First-principles data

## trigonal CrMoN2 (P-3m1, No. 164), at the lattice parameters of WMoN2
PBE results
density of states within about 0.2 eV of the Fermi level: 0.750 states/eV per atom
mean Fermi velocity: 3.205 10⁵ m/s
spin polarisation near the Fermi level: 39.46 %
largest spin moment on one atom: 1.389 μB

## LaNi2P2 (I4/mmm)
r2SCAN results
density of states within about 0.2 eV of the Fermi level: 0.349 states/eV per atom

## CuCo (P-6m2)
WC results
density of states within about 0.2 eV of the Fermi level: 1.022 states/eV per atom
mean Fermi velocity: 3.205 10⁵ m/s
spin polarisation near the Fermi level: -67.56 %
largest spin moment on one atom: 1.715 μB

## face-centered cubic rhodium
PBEsol results
density of states within about 0.2 eV of the Fermi level: 1.291 states/eV per atom
mean Fermi velocity: 6.164 10⁵ m/s
shear modulus (Hill average): 177.0 GPa
Young's modulus (Hill average): 443.2 GPa
elastic constant C11: 474.5 GPa
elastic constant C12: 209.2 GPa
experimental value: shear modulus 150 GPa (fcc), Young's modulus 372 GPa (fcc), C11 412.6 GPa (single crystal, 300 K), C12 194 GPa (single crystal)

## tetragonal Pb2HfNbO6 (P4/mmm, No. 123)
AM05 results
density of states within about 0.2 eV of the Fermi level: 0.335 states/eV per atom

## VSnSe4, 2D form
PBE results
remark: doubtful
density of states within about 0.2 eV of the Fermi level: 0.471 states/eV per atom
spin polarisation near the Fermi level: 55.76 %
largest spin moment on one atom: 0.862 μB

## tetragonal Sr2NbSnO6 (I4/m, No. 87)
RPBE results
density of states within about 0.2 eV of the Fermi level: 0.190 states/eV per atom

## TlInTe3 (R3m)
PBE+D3 results
density of states within about 0.2 eV of the Fermi level: 0.500 states/eV per atom